Simulation summary

[r2SCAN] Tl2Cs2Br3Cl3 in Fmm2, #42, ε_[010] = +1.6%, uniaxial (remark: doubtful): m_h* (harmonic average over directions) = 0.566 m0
[PBEsol] Li2SbNbO6 in Amm2: m_h* (harmonic average over directions) = 2.507 m0
[PBE+D3(BJ)] 2H-WSe2 in P63/mmc, #194, strained +3% in shear between [1-100] and [0001]: m_h* (harmonic average over directions) = 0.829 m0, strain energy = 1.268 meV per atom, tangential stress = 0.661 GPa; vs lab value: WSe2 (1H monolayer, P63/mmc): hole mass 0.4 m_e (monolayer, doped, scanning SET compressibility)
[PBEsol] Ge4SSe2Te in Pm, #6, biaxially strained by +2% in the (001) plane, cell otherwise fixed: m_h* (harmonic average over directions) = 0.463 m0
[PBE] Ti2ScLuO7 in C2/c, #15: m_h* (harmonic average over directions) = 1.391 m0
[PBEsol] ZnPbF4 in Cmc21, #36: m_h* (harmonic average over directions) = 2.352 m0
[PBE] ZrAl2PbO6 in I-42m, #121: m_h* (harmonic average over directions) = 0.753 m0
[PBEsol] Al4TeSeS2 in Pm: m_h* (harmonic average over directions) = 0.922 m0